Computed values

Sc2AlGaO6 (R3, no. 146) | r²SCAN | calculated band gap: 5.00 eV
w-AlN, uniaxial strain ∥ [11-20]: -0.8% | GGA-PBE | calculated band gap: 4.22 eV [expt.: unstrained AlN (wurtzite, P63mc): band gap 6.23 eV]
InAl2As3 (C222), -1.6% uniaxial strain along [010] | r²SCAN | calculated band gap: 1.67 eV
In4Se3S, 2D sheet | GGA-PBE | calculated band gap: 1.50 eV
3R-MoSSe (R3m, no. 160), -3% biaxial strain parallel to (0001) | HSE06@PBE | calculated band gap: 1.22 eV [expt.: MoSSe (P3m1): band gap 1.96 eV (film, 1 layer, 13 K, scanning tunnelling spectroscopy)]
AlBN2 (P-3m1, no. 164), pressure: 2 GPa | PBE+D3(BJ) | calculated band gap: 1.78 eV
Si5Ge3 (P-43m), at 1.5 GPa | HSE | calculated band gap: 1.01 eV
SiO2 (P6222), -1% biaxial strain in the (10-10) plane | GGA-PBE | calculated band gap: 5.64 eV [expt.: unstrained SiO2 (phase not stated): band gap 9.0 eV (300 K)]
rocksalt ZnO (Fm-3m, no. 225) | LDA (VWN) | calculated band gap: 0.81 eV [expt.: ZnO (P63mc): band gap 3.2 eV (bulk)]
Ti2Ru4IrAl3 (P4mm, no. 99), -2.4% biaxial strain parallel to (001) | GGA-PBE | calculated band gap: 0.00 eV
Co2Cu2AlGaAs2 (Pm, no. 6), +2.4% biaxial strain parallel to (100) | GGA-PBE | calculated band gap: 0.00 eV
WMo2Si6 (C222, no. 21), under biaxial strain of +3% in the (010) plane, other dimensions fixed | GGA-PBEsol | calculated band gap: 0.00 eV